Calculated properties

formula	space group	system	expt.	functional	result
hübnerite (MnWO4)	-	-	formation enthalpy -312 kcal/mol (huebnerite, 298 K)	r2SCAN	energy of formation -2.30 eV per atom
NiAs-type TiS	-	compare: structure	volume 15.18 Å³/atom (diffraction), formation enthalpy -271.96 kJ/mol, or -1.4093 eV/atom (NiAs type, 298 K)	RPBE	volume in RPBE 15.23 Å³ per atom; formation energy in RPBE -1.308 eV per atom
hexagonal YCd2	No. 191	-	-	PBEsol	phonon-limited resistivity at 300 K along the best direction 20.03 μΩ cm; ratio of the highest to the lowest resistivity by direction 1.39; phonon-limited resistivity at 77 K by Ziman's formula 5.31 μΩ cm; rise of the phonon-limited resistivity with temperature at 300 K 0.34 % per K; Drude lifetime of the electrons at 300 K 7.3 fs; plasma energy in PBEsol 5.23 eV
BaSiP2	I-42d	-	-	r2SCAN+rVV10	volume 24.4 Å³ per atom
LiAgSb	F-43m	-	-	r2SCAN	net moment 0.00 μB per atom
PtAlO2	P63/mmc	-	-	r2SCAN, from the optical spectrum	plasma energy of the free electrons 4.85 eV
tetragonal ordered Hf0.5Zr0.5F4	No. 81	-	-	HSE06	calculated least direct gap 7.53 eV
monoclinic Li2Ca2(CO3)3	No. 5	-	-	r2SCAN	energy of formation -2.27 eV per atom
rhombohedral KSnF3	No. 161	-	-	HSE06	calculated least direct gap 5.27 eV
CsNb3S6	P1	-	-	r2SCAN	density 3.77 g/cm³; energy above competing phases 42 meV/atom; cohesive energy 5.15 eV/atom; states at Fermi level 0.33 per eV per atom
NaMgBN2	P4/nmm	-	-	HSE06	calculated least direct gap 2.79 eV
zinc-blende InP	No. 216	temperature: 300, bands: hse06, carriers: electrons, doping: 19	electron mobility 4600 cm²/(V s) (sphalerite, 298 K)	AMSET (r2SCAN's bands fitted to HSE06's, with spin-orbit coupling)	mobility of electrons at 300 K by AMSET 2613 cm²/(V s); mobility of electrons at 300 K by AMSET along the second-best axis 2613 cm²/(V s); share of polar phonons in the pure crystal's scattering of electrons at 300 K 96 %; rate at which polar phonons scatter electrons in the pure crystal at 300 K 6.9 per ps; mobility with 10¹⁹ electrons per cm³ at 300 K by AMSET 970 cm²/(V s); conductivity with 10¹⁹ electrons per cm³ at 300 K by AMSET 1555 S/cm
L10 ZrHg	No. 123	-	-	PBEsol	energy of formation -0.31 eV per atom
K2MgZnP2	Ibam	-	-	r2SCAN+rVV10	net moment 0.00 μB per atom
orthorhombic CsCuSe4	No. 19	-	-	r2SCAN+rVV10	static permittivity 9.1
tetragonal KRh2Sb2	No. 139	-	-	r2SCAN+rVV10	density 6.60 g/cm³; energy above competing phases -19 meV/atom; cohesive energy 4.16 eV/atom; states at Fermi level 0.34 per eV per atom